We ran PET-OMAD-S (machine-learned potential) on Mg3CdHgSeTe4 in Cm and found that its polycrystalline transverse sound velocity is 1.499 km s⁻¹ and its Debye temperature from elastic constants is 157.7 K.
We ran DFT-PBEsol on Ta2CoNi3 in R-3m (remark: without LO-TO splitting) and found that its highest-frequency Γ mode without LO–TO splitting is 409 1/cm.
When AgZr2Sn in I4/mmm is calculated with DFT-PBEsol, the orientationally averaged ρλ figure of merit is 11.89 10⁻¹⁶ Ω m², the (ρλ)_ab is 9.547 10⁻¹⁶ Ω m², the Poisson's ratio (Voigt–Reuss–Hill average) is 0.355, the polycrystalline longitudinal elastic wave velocity v_l is 4.467 km s⁻¹, the polycrystalline transverse sound velocity is 2.116 km s⁻¹ and the Debye temperature from elastic constants is 260.3 K.
We ran GW (G0W0 from r2SCAN) on Ag2MgGeSe2Te2 in C2 and found that its calculated band gap is 1.0 eV.
We ran DFT-r2SCAN on tetragonal zircon BiVO4 ((001) biaxial strain, ε_∥ = +1.6%, ε_⊥ = 0) (remark: without LO-TO splitting) and found that its highest-frequency Γ mode without LO–TO splitting is 857 1/cm. Experiment gives unstrained BiVO4 (I41/amd) a highest zone-centre phonon of 858 cm⁻¹ (Raman).
When ZrTa2Ge2Si4 in C222 is calculated with DFT-PBEsol, the Debye temperature from elastic constants is 516.0 K.
When Al4C2SSe in I-4 (under +3.6% shear between [100] and [001]) is calculated with DFT-PBEsol (remark: doubtful), the direction-averaged optical dielectric constant is 7.091 and the static refractive index n(0) averaged over directions is 2.663.
We ran DFT-HSE06 on Sc3N2 in P-3m1 (biaxially strained by +0.5% in the (0001) plane) and found that its calculated band gap is 0.0 eV.
We ran DFT-r2SCAN on MnFe3 in Pm-3m and found that its atomic volume is 13 Å³ per atom.
We ran rSCAN on NbW in Fd-3m and found that its D(E) averaged from about 0.2 eV below to about 0.2 eV above E_F is 0.642 states/eV per atom and its average Fermi velocity is 7.381 10⁵ m/s.
When ZnCd3SeTe3 in R3m is calculated with DFT-r2SCAN (remark: without LO-TO splitting), the highest-frequency Γ mode without LO–TO splitting is 188 1/cm.
When InAl4PAs4 in R3m is calculated with SevenNet-l3i5 (machine-learned potential), the shear modulus (VRH average) is 29.84 GPa, the isotropic Young's modulus in the Voigt–Reuss–Hill (VRH) scheme is 77.25 GPa, the c11 is 108.1 GPa, the c12 is 42.05 GPa, the c13 is 36.79 GPa and the c33 is 116.5 GPa.
When Na2CsNbO4 in I-42m is calculated with DFT-PBEsol, the lowest ω_opt(Γ) (< 0 if imaginary) is 92.24 1/cm, the direction-averaged optical dielectric constant is 3.021, the static refractive index n(0) averaged over directions is 1.738 and the optical birefringence (extraordinary minus ordinary) is 0.015.
When AgCuAl6 in Cmmm is calculated with DFT (LDA), the D(E) averaged from about 0.2 eV below to about 0.2 eV above E_F is 0.300 states/eV per atom.
We ran r2SCAN+rVV10 on ScSbNi2O6 in R3 (biaxially strained by -1.5% in the (11-20) plane) (remark: not the ground state) and found that its calculated band gap is 2.3 eV.
We ran DFT-PBEsol on BaIrF6 in R-3m and found that its c13 is 36.34 GPa, its c33 is 107.9 GPa, its c44 is 16.41 GPa, its maximum spin magnetic moment on a single atom is 0.550 Bohr magnetons, its Poisson's ratio (Voigt–Reuss–Hill average) is 0.345 and its polycrystalline longitudinal elastic wave velocity v_l is 3.568 km s⁻¹.
We ran HISS+SOC on MAX-phase Ta2GaC (biaxially strained by -2.4% in the (0001) plane) and found that its atomic volume is 14 Å³ per atom.
We ran DFT-PBEsol on ordered In0.5Ga0.5S in C2 and found that its direction-averaged optical dielectric constant is 8.173 and its static refractive index n(0) averaged over directions is 2.859.
When Y2Pt3CuAl2 in P3m1 is calculated with DFT (LDA), the D(E) averaged from about 0.2 eV below to about 0.2 eV above E_F is 0.510 states/eV per atom.
We ran PBEsol+D3(BJ) on rock-salt CdO and found that its D(E) averaged from about 0.4 eV below to about 0.4 eV above E_F is 0.280 states/eV per atom.
When MgTiO3 in Pnma (with the lattice vectors of MgSiO3) is calculated with DD-r2SCANH, the calculated direct band gap is 4.665 eV. As measured, unstrained MgTiO3 (geikielite, R-3) has a band gap of 3.7 eV.
When FeZn2Cu in P4/mmm is calculated with DFT-PBEsol (remark: without LO-TO splitting), the highest-frequency Γ mode without LO–TO splitting is 264 1/cm.
When KBaAs in P63/mmc is calculated with DFT-r2SCAN, the effective mass of electrons is 0.35 m_0.
We ran vdW-DF2 on MgZn3Se2Te2 in P3m1 (biaxially strained by -2.4% in the (0001) plane) and found that its strain-induced change in total energy is 9.104 meV/atom and its average in-plane stress (tensile positive) is -2.078 GPa.